DFT results

Calculations on RhInSn intermetallic (space group F-43m) with r²SCAN yield a magnetic moment of 0.00 μB/atom.

Calculations on Sc2Ge2O7 (space group P41212) with r²SCAN (remark: without LO-TO splitting) yield a highest zone-center phonon of 935 cm-1.

Calculations on Th2GeN2Te2 (space group R-3m) with r²SCAN+rVV10 yield a volume of 23.1 Å³/atom.

With r²SCAN, we obtain for ZnGa2TiN4 (space group Pc) an electronic permittivity by r2SCAN of 6.24.

With r²SCAN+rVV10, we obtain for the lanthanum thorium beryllium silicide LaThBeSi3 (space group C222_1) a volume of 20.0 Å³/atom.

With r²SCAN, we obtain for the protactinium phosphide Pa3P4 (space group I-43d) a volume of 20.4 Å³/atom. As measured, it has a volume of 20.00 Å³/atom (diffraction).

With anisotropic Eliashberg theory in PBEsol, we obtain for the zirconium copper germanide Zr4CuGe (space group I422) a superconducting temperature by anisotropic Eliashberg theory of 4.1 K.

With r²SCAN+rVV10, we obtain for MoO3·H2O (space group Cm) a formation energy of -1.63 eV/atom. Experimentally, MoO3(H2O) (phase not stated) has a formation enthalpy of -1075 kJ/mol (298 K).

Calculations on LiSCN (space group Pmn21) with r²SCAN yield a volume of 15.2 Å³/atom.

With r²SCAN, we obtain for NaBa2H2I3 (space group Imm2) a computed least direct gap of 3.36 eV.

With PET-MAD, we obtain for the lutetium thorium sulfide Lu2ThS (space group R-3m) (temperature: 1200) a mean linear thermal expansion from 300 K to 1200 K in dynamics under a universal potential of 10.6 10⁻⁶/K and a largest less least expansion among the cell's axes, from 300 K to 1200 K, in dynamics under a universal potential of 2.1 10⁻⁶/K.

Calculations on Tl2PdBr3F (space group Amm2) with r²SCAN+rVV10 yield a density of 6.53 g/cm³, an energy above competing phases of 21 meV/atom and a cohesive energy of 3.04 eV/atom.

With r²SCAN+rVV10, we obtain for the barium mercury sulfide BaHgS2 (space group R-3m) a density of 4.37 g/cm³, an energy above competing phases of 134 meV/atom and a cohesive energy of 3.55 eV/atom. Experimentally, BaHgS2 (Pmc21) has a density of 5.92 g/cm³ (measured density).

Calculations on SrAgP (space group P63/mmc) with r²SCAN yield a formation energy of -0.89 eV/atom.

With GGA-PBE, we obtain for the yttrium niobium oxide YNb3O6 (space group P-62m) a volume of 13.0 Å³/atom.

Calculations on silver bismuth sulphide (AgBiS2) (space group R-3m) with LDA yield a computed band gap of 0.29 eV. In experiments on AgBiS2 (alloy, Fm-3m), the band gap is 0.79 eV (photothermal deflection spectroscopy).

Calculations on AlGeTe3 (space group P-31m) with r²SCAN+D4, averaged at 300 K yield a mean hole mass of 0.54 mₑ.

With r²SCAN, we obtain for Li11O4(PO4) (space group P-42m) a formation energy of -2.06 eV/atom.

Calculations on the thorium thallium carbide Th3TlC (space group Pm-3m) with r²SCAN yield a formation energy of -0.31 eV/atom.

Calculations on Sr3SbAs (space group R-3) with r²SCAN yield a density of 3.75 g/cm³, an energy above competing phases of 58 meV/atom and a cohesive energy of 3.40 eV/atom.

Calculations on AgYTe2 (space group P-421m) with r²SCAN yield an electronic permittivity of 9.58, a lowest optical vibration at Γ of 40 cm⁻¹ and a top vibration frequency of 191 cm⁻¹.

Calculations on BaSr2Au (space group R-3m) with r²SCAN yield a computed band gap of 0.00 eV.

Calculations on the titanium tantalum carbide Ti2TaC3 (space group Immm) with phonons alone in r²SCAN, at 300 K yield a mean free path of electrons at 300 K in r2SCAN of 7.8 nm.

With r²SCAN, we obtain for the cesium lutetium oxide CsLuO2 (space group P3_121) a magnetic moment of 0.00 μB/atom.